DFT results

* AuCu2Sn in P-6m2: r2SCAN meta-GGA ΔEf 0.10 eV/atom
* ordered Ca0.5Sr0.5NbO3 in P4/mmm: DFT-LDA (remark: doubtful) density of states within about 0.2 eV of the Fermi energy 0.243 states/eV per atom
* O3W in Pm-3m: DFT (PBEsol) (remark: doubtful: it includes the strain energy of another functional's geometry) ΔEf -2.19 eV/atom [expt.: formation enthalpy -843 kJ/mol (ReO3 type)]
* Al2AsInP2 in P3m1: SevenNet-l3i5 (machine-learned potential) mean atomic volume 23.4 Å³/atom
* CoRh in P3m1, +2.4% biaxial strain in the (0001) plane: DFT (PBEsol) strain component in the direction normal to (0001) -1.529 %
* orthorhombic Cu2GeSe3, -1% biaxial strain in the (001) plane: PET-OMat-S (machine-learned potential) mean atomic volume 22.2 Å³/atom [expt.: unstrained Cu2GeSe3 (Cc): volume 21.48 Å³/atom (293 K, diffraction)]
* Co3FeMnNi3 in R-3m, +0.75% biaxial strain in the (0001) plane: DFT (PBEsol) density of states within about 0.2 eV of the Fermi energy 1.190 states/eV per atom, spin polarization near EF -14.46 %, largest local magnetic moment (spin contribution) 2.732 Bohr magnetons, elastic strain energy 1.536 meV atom⁻¹, ⟨σ∥⟩ (tension positive) 3.483 GPa
* ordered CsPbBr1.5I1.5 in Pmm2, on the lattice of Cs2Pb2Cl3I3: DFT (PBE) nearest-neighbor distance averaged over all atoms 3.193 Å, avg. NN distance at the Br site (2 neighbors) 2.987 Å
* N8Si3Zr3 in P-6: MACE-MPA-0+D3(BJ) (machine-learned potential) Voigt–Reuss–Hill shear modulus 16.06 GPa, E_VRH 46.02 GPa, C11 128.5 GPa, C12 115.2 GPa, C13 78.55 GPa, C33 239.9 GPa
* ZnZr3 in Pmm2: DFT (PBEsol) mean atomic volume 20.2 Å³/atom
* Pb4SSe4Sn in I4mm: rev-vdW-DF2 (remark: doubtful: the gap is so narrow that the bands may be crossed or inverted) calculated VBM–CBM gap 0.05 eV
* O6Si2Sn in C222: PET-OMat-S+D3(BJ) (machine-learned potential) mean atomic volume 16.2 Å³/atom
* L12 MnNi3: MACE-MPA-0 (machine-learned potential) polycrystalline longitudinal elastic wave velocity vl 6.221 km s⁻¹, S-wave velocity of the polycrystalline material 3.450 km s⁻¹, ΘD (elastic) 507.8 K
* HfZr3N4 in C2/m: rev-vdW-DF2 (remark: doubtful: it includes the strain energy of another functional's geometry) ΔEf -2.06 eV/atom
* NbO8Ti2V in Pmmm: DFT (PBE) density of states within about 0.4 eV of the Fermi energy 0.411 states/eV per atom, spin polarization near EF 62.68 %, largest local magnetic moment (spin contribution) 1.266 Bohr magnetons
* Al8Cu4Lu in I4/mmm, +0.5% biaxial strain in the (001) plane: r2SCAN meta-GGA unit-cell parameter a 8.754 Å, c lattice constant 5.047 Å, ρ 5.538 g/cm^3, nearest-neighbor distance averaged over all atoms 2.612 Å, distance from aluminum to the closest atom in its first coordination shell 2.542 Å, maximum distance from Al to its first-shell neighbors 3.163 Å
* F6PbRb2Sn in P4/mmm: r2SCAN meta-GGA ΔEf -2.61 eV/atom
* Ge4Ni3Pd in P2_1/m: DFT (PBE) unit-cell parameter a 5.977 Å, cell parameter along the b axis 3.492 Å, c lattice constant 11.10 Å, ρ 8.214 g/cm^3, nearest-neighbor distance averaged over all atoms 2.395 Å, β (conventional cell) 90.22 degrees
* Se4SnZr, atomically thin sheet: WC work function 5.93 eV
* Si in C2/m: DFT (PBEsol) distance from silicon to the closest atom in its first coordination shell 2.318 Å, maximum distance from Si to its first-shell neighbors 2.410 Å
* La3NaAu2O6 in C2/m: LAK (remark: doubtful: it includes the strain energy of another functional's geometry) ΔEf -2.67 eV/atom
* greenockite (CdS): SevenNet-l3i5+D3(BJ) (machine-learned potential) mean atomic volume 25.3 Å³/atom [expt.: volume 25.12 Å³/atom (diffraction)]
* CsCl-type FeSi: DFT (PBEsol) mean atomic volume 10.2 Å³/atom
* Co3Mn2Ni3 in Pmm2: DFT (PBEsol) unit-cell parameter a 3.460 Å, cell parameter along the b axis 4.902 Å, c lattice constant 4.907 Å, ρ 9.233 g/cm^3, nearest-neighbor distance averaged over all atoms 2.424 Å, distance from nickel to the closest atom in its first coordination shell 2.421 Å